Computed values

When a sheet of 4H-CdI2 in P63mc (1 layer) is calculated with r²SCAN+rVV10, the ionization potential is 6.61 eV. When a two-dimensional structure of InGaSSe in P6_3mc, No. 186 (2 layers) is calculated with r²SCAN+D3(BJ) (remark: doubtful), the ionization potential is 5.50 eV. We ran DFT-PBE on a sheet of TiSeTe (remark: doubtful) and found that its ionization potential is 5.28 eV. We ran DFT-PBEsol on a two-dimensional structure of MoSSe (under +1% of biaxial strain in its plane) (remark: doubtful) and found that its ionization potential is 5.32 eV. When the (110) surface of chalcopyrite MgSiAs2 in I-42d (6.3 Å film) is calculated with revPBE+D3(BJ), the ionization potential is 4.80 eV. We ran DFT-PBE on AlGaN2 (11-20) in P3m1, No. 156 (6.3 Å film) and found that its ionization potential is 5.84 eV. We ran HSEsol on a two-dimensional structure of CdI2-type tin diselenide (5 layers) and found that its ionization potential is 6.39 eV. We ran DFT-PBEsol on wurtzite aluminum nitride (10-10) (13.5 Å film) and found that its ionization potential is 5.71 eV. In the lab, AlN (P63mc) shows an ionisation energy of 9.5 eV (air-exposed epitaxial film, unchanged after sputter and anneal, synchrotron ARUPS). When α-LiFeO2-type lithium indium oxide (100) (8.7 Å film) is calculated with HSE06@PBE, the ionization potential is 6.64 eV. We ran DFT-PBE on In3GaTe4 (100) in I-42m, No. 121 (8.3 Å film) and found that its ionization potential is 5.08 eV. When GeSiN2O (001) in P2_1, No. 4 (19.2 Å film) is calculated with DFT-PBEsol, the ionization potential is 6.54 eV. When InGaSTe (100) in Pmn2_1, No. 31 (8.2 Å film) is calculated with DFT-PBE, the ionization potential is 5.38 eV. When trigonal tellurium (0001) (6.0 Å film) is calculated with PBEsol+D3(BJ), the ionization potential is 5.47 eV. In the lab, Te (P3121) shows an ionisation energy of 4.9 eV (photoemission threshold). We ran PBE+D3(BJ) on a two-dimensional structure of HfZrSnSe6 in Cm, No. 8 (2 layers) and found that its ionization potential is 5.71 eV. When a two-dimensional structure of aluminum chloride in C2/m, No. 12 (2 layers) is calculated with r²SCAN+D3(BJ), the ionization potential is 8.20 eV. We ran r²SCAN+rVV10+SOC on a two-dimensional structure of SnGeF4 in P2_1, No. 4 (1 layer) and found that its ionization potential is 6.68 eV. We ran HSE06@PBE on Ga3PAs2 (010) in Imm2, No. 44 (12.0 Å film) and found that its ionization potential is 5.37 eV. We ran r²SCAN+rVV10 on a two-dimensional structure of Janus SnSSe (1 layer) (remark: doubtful) and found that its ionization potential is 6.66 eV. When InGaP2 (110) in Pmn2_1, No. 31 (10.7 Å film) is calculated with DFT-PBEsol, the ionization potential is 4.71 eV. When zinc-blende gallium antimonide (110) (10.8 Å film) is calculated with DFT-PBEsol, the ionization potential is 4.51 eV. Experiment gives it an ionisation energy of 4.76 eV (single crystal, (110) face, photoelectric threshold). When alpha-copper indium diselenide (110) (8.3 Å film) is calculated with DFT-PBE, the ionization potential is 5.02 eV. Measurements on CuInSe2 (I-42d) find an ionisation energy of 5.65 eV (single crystal, (011) face, photoelectron spectroscopy). When a two-dimensional structure of Sb2SeTe2 in R-3m, No. 166 (1 layer) is calculated with HSEsol (remark: doubtful), the ionization potential is 5.19 eV. When Li2TaNbO6 (010) in Amm2, No. 38 (6.6 Å film) is calculated with DFT-PBE, the ionization potential is 7.76 eV. We ran HSE06@PBE on lithium fluoride (001) in Fm-3m, No. 225 (16.0 Å film) and found that its ionization potential is 9.45 eV. Experimentally, LiF (Fm-3m) has an ionisation energy of 12 eV (approximate value, top of F 2p valence band).